Calculated properties

WMo3O12 (space group Pm), +2.4% uniaxial strain along [100]
functional: rev-vdW-DF2
distance from W to its farthest first-shell neighbor: 2.177 Å
mean lateral strain ε_lat: -0.743 %

Li2CoRhO4 (space group C2/m)
functional: DFT (PBE)
atomic volume: 8.9 A^3/atom

GeTiO4 (space group F-43m), on the lattice of GeSiO4
functional: DFT (PBE)
computed VBM–CBM gap: 5.35 eV

half-Heusler HfNiSi, ε_biax = -2.25% in the (001) plane
functional: PW91
atomic volume: 15.8 A^3/atom

ordered Hf0.5Zr0.5N (space group P4/mmm)
functional: PET-OMAD-S (machine-learned potential)
atomic volume: 11.6 A^3/atom

InGa3Al2P6 (space group P-4m2), ε_biax = -2% in the (110) plane
functional: GFN1-xTB (tight binding)
energy difference ΔE with respect to the unstrained lattice: 6.056 meV/atom
mean in-plane stress σ∥ (positive = tensile): -2.215 GPa

LiNi (space group Pm-3m)
functional: SevenNet-0 (machine-learned potential)
atomic volume: 10.7 A^3/atom

α-PbO2-type tin dioxide, -0.75% strain applied along the [100] axis
functional: DFT (PBEsol)
computed lowest direct band-gap energy E_dir: 1.286 eV
experiment: SnO2 (Pbcn): band gap 3.74 eV (film, optical transmission)

Ti4S2Se3Te3 (space group P3m1)
functional: rVV10
DOS within ~0.4 eV of EF: 0.721 states/eV per atom

Sc3RuC4 (space group Immm)
functional: PET-MAD-S 1.6 (machine-learned potential)
atomic volume: 11.5 A^3/atom
experiment: volume 11.51 Å³/atom (293 K, diffraction)

Nb4CN3 (space group Cmmm), +3.38% shear deformation between [001] and [010]
functional: SevenNet-0 (machine-learned potential)
energy difference ΔE with respect to the unstrained lattice: 1.898 meV/atom
shear stress component: 1.635 GPa

magnesium metasilicate (space group R32)
functional: DFT (PBE)
remark: doubtful
orientationally averaged effective hole mass (harmonic average): 2.646 m0